Computed values

According to r2SCAN+rVV10, Ta2Cr (I4/mmm) has a formation energy per atom of 0.1 eV/atom. According to HSE06, Mo₃AlMgLiO₁₂ (#33) has a net magnetization of 0.0 μB per atom. According to HSE06, DyPaO4 (P4/mmm) (remark: 4f moments left out) has a net magnetization of 0.0 μB per atom. In experiments on CuPO3F (P-1), the volume is 13.04 Å³/atom (120 K, diffraction). At the HSE06+D3 level, copper monofluorophosphate (CuPO₃F) (#2) shows a V/N of 13 Å³/atom. According to r2SCAN+rVV10, vacancy-ordered double perovskite cesium hexachlorotechnetate (#225) has a net magnetization of 0.0 μB per atom. At the r2SCAN+rVV10 level, the (110) surface of AgCd2AlTe4 (I-42m) shows a surface energy per unit area of 0.4 J/m^2. At the r²SCAN level, AgPtBa₆ (#5) shows a B0 of 10 GPa. According to r²SCAN, βII-lithium iron silicate has a maximum magnetic moment on an individual atom of 3.26 μ_B, a Js of 0.00 T and a ferromagnetic stabilization energy relative to the lowest competing magnetic order of -5 meV per magnetic atom.